{"compound": "fluorite-type CoSi2", "space_group": "Fm-3m", "system": "at 4 GPa", "method": "DFT (r2SCAN)", "density of states within about 0.2 eV of the Fermi energy [states/eV per atom]": 0.314, "average electron speed at the Fermi level [10⁵ m/s]": 7.981, "temperature of fusion (T_fus) [K]": 1995, "experimental value": "CoSi2 (CaF2 type, Fm-3m) at ambient pressure: melting point 1327 °C"}
{"compound": "WSi3O8", "space_group": "C2/m", "method": "PET-OMat-S (machine-learned potential)", "bulk modulus B [GPa]": 269}
{"compound": "orthorhombic CaZn2Cu3", "space_group": "Cmmm", "system": "+1.5% uniaxial strain along [100]", "method": "DFT (r2SCAN)", "mean atomic volume [Å^3/atom]": 15.8}
{"compound": "monoclinic Sc2InYN4", "space_group": "P2/m", "method": "DFT (PBE)", "heat of formation [eV/atom]": -1.27}
{"compound": "Y2ScInN4", "space_group": "Pmmm", "system": "+6.75% shear strain between [100] and [010]", "method": "r²SCANh", "calculated band-gap energy [eV]": 1.51}
{"compound": "monoclinic ZrTi2NbSi8", "space_group": "Pm", "system": "+1% uniaxial strain along [100]", "method": "PET-OMAD-S (machine-learned potential)", "mean atomic volume [Å^3/atom]": 14.7}
{"compound": "CdHg3I8", "space_group": "P-42m", "method": "r²SCAN+D3(BJ)", "calculated band-gap energy [eV]": 1.59}
{"compound": "orthorhombic ordered Zn0.75Hg0.25Te", "space_group": "Amm2", "system": "Imm2 order", "method": "MACE-MPA-0 (machine-learned potential)", "heat of formation [eV/atom]": -0.41}
{"compound": "monoclinic ordered Ta2.5Nb0.5CN2", "space_group": "Cm", "method": "PET-OMat-S (machine-learned potential)", "remark": "without LO-TO splitting", "highest-frequency Γ mode without LO–TO splitting [cm^-1]": 754}
{"compound": "cubic MnPtNi6", "space_group": "Fm-3m", "system": "+1.5% uniaxial strain along [001]", "method": "SevenNet-l3i5 (machine-learned potential)", "mean atomic volume [Å^3/atom]": 11.7}
{"compound": "hexagonal ZrCo6Ge6", "space_group": "P6/mmm", "method": "DFT (PBEsol)", "mean atomic volume [Å^3/atom]": 12.8, "experimental value": "volume 13.32 Å³/atom (diffraction)"}
{"compound": "Hf4ZrCN4", "space_group": "R3m", "method": "DFT (PBE)", "lattice constant a [Å]": 3.236, "cell parameter along the c axis [Å]": 39.54, "crystal density [g/cm³]": 12.13, "avg. NN distance rNN [Å]": 2.266, "smallest first-neighbour distance of zirconium [Å]": 2.304, "longest Zr–X distance (X = first-shell neighbor) [Å]": 2.357}
{"compound": "orthorhombic HfZr2Ni3", "space_group": "Amm2", "system": "+2.4% uniaxial strain along [100]", "method": "DFT (PBEsol)", "calculated band-gap energy [eV]": 0.00}
{"compound": "Pb2SSe", "system": "sheet", "method": "DFT (PBE)", "remark": "doubtful", "electron affinity [eV]": 2.89}
{"compound": "2H-SiC", "system": "+2% biaxial strain in the (11-20) plane", "method": "MEAM (force field)", "softest optical mode frequency at q = 0 (negative if unstable) [cm^-1]": 271.8}
{"compound": "monoclinic ordered W0.25Mo0.75S1.25Se0.75", "space_group": "Pm", "system": "+6.75% shear strain between [010] and [001]", "method": "GW (G0W0@PBE)", "calculated min. direct gap [eV]": 1.621}
{"compound": "monoclinic ordered WSi0.5Ge0.5", "space_group": "C2/m", "method": "LAK", "calculated band-gap energy [eV]": 0.00}
{"compound": "Ba2Cu3As2O2", "space_group": "I4/mmm", "method": "PET-OMat-S (machine-learned potential)", "remark": "without LO-TO splitting", "highest-frequency Γ mode without LO–TO splitting [cm^-1]": 384}
{"compound": "orthorhombic PtIrSi2", "space_group": "Pmn21", "system": "-1% biaxial strain in the (001) plane", "method": "DFT (PBEsol)", "lattice constant a [Å]": 3.508, "unit-cell edge length b [Å]": 5.373, "cell parameter along the c axis [Å]": 6.086, "crystal density [g/cm³]": 12.84, "avg. NN distance rNN [Å]": 2.400, "smallest first-neighbour distance of platinum [Å]": 2.397}
{"compound": "Ca2GdIn2P4", "space_group": "Pnnm", "method": "PBE+U", "maximum atom-resolved spin moment [μB]": 6.940}
{"compound": "Mo2SeTe3", "space_group": "P3m1", "system": "+2% uniaxial strain along [11-20]", "method": "PBE+D3(BJ)", "mean atomic volume [Å^3/atom]": 23.3}
{"compound": "CdMnSe2", "space_group": "Cm", "system": "+1.6% biaxial strain in the (010) plane", "method": "DFT (PBEsol)", "mean atomic volume [Å^3/atom]": 26.2}
{"compound": "rhombohedral NiTe", "space_group": "R3m", "method": "DFT (LDA)", "mean atomic volume [Å^3/atom]": 18.3, "experimental value": "NiTe (P63/mmc): volume 18.15 Å³/atom (diffraction)"}
{"compound": "Pd2Ni2SiGe3", "space_group": "Pm", "method": "PET-OMat-S (machine-learned potential)", "Hill shear modulus [GPa]": 45.53, "Young's modulus E in the Hill approximation [GPa]": 122.1}
{"compound": "rhombohedral GaIn6P7", "space_group": "R3m", "system": "-2.4% biaxial strain in the (0001) plane, other dimensions held", "method": "PBE+D4", "calculated band-gap energy [eV]": 0.67}
{"compound": "monoclinic InGa5P6", "space_group": "Cm", "system": "+3% biaxial strain in the (001) plane", "method": "GW (G0W0@PBE)", "calculated band-gap energy [eV]": 1.38}
{"compound": "rhombohedral HfZrCN", "space_group": "R3m", "system": "-1.6% biaxial strain in the (0001) plane", "method": "DFT (PBEsol)", "lattice constant a [Å]": 3.189, "cell parameter along the c axis [Å]": 16.05, "crystal density [g/cm³]": 10.42, "avg. NN distance rNN [Å]": 2.263, "smallest first-neighbour distance of zirconium [Å]": 2.281, "longest Zr–X distance (X = first-shell neighbor) [Å]": 2.304}
{"compound": "hexagonal InScO3", "space_group": "P63/mmc", "system": "on the lattice of InGaO3", "method": "SevenNet-0 (machine-learned potential)", "remark": "without LO-TO splitting", "highest-frequency Γ mode without LO–TO splitting [cm^-1]": 721}
{"compound": "trigonal VMoS3Se", "space_group": "P3m1", "system": "on the lattice of NbMoS3Se", "method": "r²SCAN+rVV10", "magnetic moment per atom [Bohr magnetons per atom]": 0.16}
{"compound": "rhombohedral CaMg3O8", "space_group": "R-3", "method": "SevenNet-l3i5 (machine-learned potential)", "bulk modulus B [GPa]": 104}
{"compound": "tetragonal NaLaZr2O6", "space_group": "P4/mmm", "system": "at 12 GPa", "method": "DFT (LDA)", "calculated band-gap energy [eV]": 3.18}
{"compound": "trigonal CoPtCu", "space_group": "P3m1", "system": "+3% biaxial strain in the (0001) plane", "method": "DFT (PBE)", "density of states within about 0.2 eV of the Fermi energy [states/eV per atom]": 1.086, "average electron speed at the Fermi level [10⁵ m/s]": 3.176, "spin polarization around the Fermi energy [%]": -64.37, "maximum atom-resolved spin moment [μB]": 1.824, "total energy per atom referenced to zero strain [meV per atom]": 26.74, "average in-plane stress (tensile positive) [GPa]": 9.837}